First-principles data

Task: estimate the PBEsol result for orthorhombic TiNbTaN3 in Amm2 (with the lattice vectors of TaNbVN3).
Answer: density of states within about 0.2 eV of the Fermi level 0.464 states/eV per atom, Drude plasma energy (mean over directions) 3.385 eV and resistivity times mean free path, ρλ (mean over directions) 14.50 10⁻¹⁶ Ω m²

Q: What does M06-SX give for rhombohedral magnesium indium selenide in R-3m?
A: The calculated smallest direct gap is 1.636 eV.

Task: estimate the r²SCAN result for triclinic AlGaMgSeS2Te in P1 (-0.8% (001) biaxial strain).
Answer: lowest optical phonon at the zone centre (negative if imaginary) 74.70 cm⁻¹, mean electronic relative permittivity 5.387 and long-wavelength refractive index (mean over directions) 2.321

When ZnSe (F-43m) is measured, the volume is 22.55 Å³/atom (diffraction).
Q: What does vdW-DF3-opt1 give for ZnSe in P6222?
A: The volume is 20 Å³/atom.

Task: estimate the PBEsol result for tetragonal Ag2BeGeS4 in I-4 (shear strain of +3.38% between the [110] and [001] directions).
Answer: lowest optical phonon at the zone centre (negative if imaginary) 35.23 cm⁻¹, mean electronic relative permittivity 7.864 and long-wavelength refractive index (mean over directions) 2.804

Task: estimate the PET-MAD-S 1.6 (machine-learned potential) result for Cu2GeS3 in P31m.
Answer: lowest optical phonon at the zone centre (negative if imaginary) 59.49 cm⁻¹

Q: What does r²SCAN give for tetragonal InPdMg2 in P4/mmm?
A: The density is 6.047 g/cm³, the mean distance to the nearest neighbour is 2.912 Å, the lattice constant a is 4.421 Å, the lattice constant c is 3.792 Å and the mean distance from the Pd site to its 14 nearest neighbours is 3.099 Å.

Task: estimate the PET-OMAD-S (machine-learned potential) result for rhombohedral Zn2PdBa in R-3m.
Answer: bulk modulus 50 GPa

Task: estimate the HISS result for rhombohedral Pb7S5Se2 in R3m.
Answer: calculated band gap 1.6 eV

Q: What does PET-OMat-S+D3(BJ) (machine-learned potential) give for BeHgSn2As4 in I-4?
A: The lowest optical phonon at the zone centre (negative if imaginary) is 39.87 cm⁻¹, the mean lattice thermal conductivity at 300 K is 3.816 W/(m K), the lattice thermal conductivity across the c axis at 300 K is 4.246 W/(m K), the lattice thermal conductivity along the c axis at 300 K is 2.956 W/(m K) and the mean lattice thermal conductivity at 300 K with a single isotope of each element is 3.876 W/(m K).

Task: estimate the MACE-MPA-0 (machine-learned potential) result for orthorhombic Ru2Ni2SrBaGe4 in C222.
Answer: formation energy -0.5 eV/atom

Q: What does PBEsol give for orthorhombic As2Te5 in Fdd2?
A: The calculated band gap is 0.2 eV.

Q: What does PBEsol give for tetragonal Al5ScN6 in P-4m2 (remark: doubtful)?
A: The hole mass (harmonic mean over directions) is 1.215 m_e.

Q: What does HSE06 give for HfNb2Mo3N6 in P312?
A: The volume is 10 Å³/atom.

Q: What does HISS give for tetragonal Ga6P2As3Sb in P-4m2?
A: The volume is 22 Å³/atom.

Task: estimate the r2SCAN+D3(BJ) result for PtNO2F6 in Cmmm (at 1 GPa) (remark: without LO-TO splitting).
Answer: highest zone-center phonon 2448 cm-1

Task: estimate the r²SCAN result for orthorhombic ZrHfFe2Mn2Si4 in C222 (shear strain of +1.8% between the [010] and [001] directions).
Answer: density of states within about 0.2 eV of the Fermi level 0.408 states/eV per atom, spin polarisation near the Fermi level 25.69 %, largest spin moment on one atom 2.819 μB, energy relative to the unstrained cell 1.384 meV/atom and shear stress 1.779 GPa

Task: estimate the r2SCAN+rVV10 result for ScHfRuPt in F-43m.
Answer: volume 17 Å³/atom

Experiment gives V2O5 (Pmmn) a smallest direct gap of 2.3 eV (powder, diffuse reflectance).
Task: estimate the HSE06+D3(BJ) result for β-divanadium pentoxide.
Answer: calculated smallest direct gap 3.341 eV

Q: What does LDA give for HfZrGe2O8 in I-4m2?
A: The mean electronic relative permittivity is 4.396, the long-wavelength refractive index (mean over directions) is 2.097 and the birefringence (extraordinary less ordinary index) is 0.102.

Q: What does SevenNet-0+D3(BJ) (machine-learned potential) give for LiLu2NbO6 in R3?
A: The elastic constant C44 is 48.56 GPa, the Poisson's ratio (Hill average) is 0.203, the longitudinal speed of sound in a polycrystal is 4.182 km/s, the transverse speed of sound in a polycrystal is 2.554 km/s and the elastic Debye temperature is 362.0 K.

Q: What does mBEEF give for monoclinic WNb3Ta2C4 in Pm?
A: The density of states within about 0.4 eV of the Fermi level is 0.429 states/eV per atom.

Task: estimate the r²SCAN result for monoclinic TaZrSi2 in P2_1/m.
Answer: formation energy -0.7 eV/atom

Task: estimate the HSE06 result for half-Heusler HfPtGe in F-43m (+3.6% uniaxial strain along [001]).
Answer: calculated smallest direct gap 1.736 eV, energy relative to the unstrained cell 10.28 meV/atom and uniaxial stress, positive in tension 4.734 GPa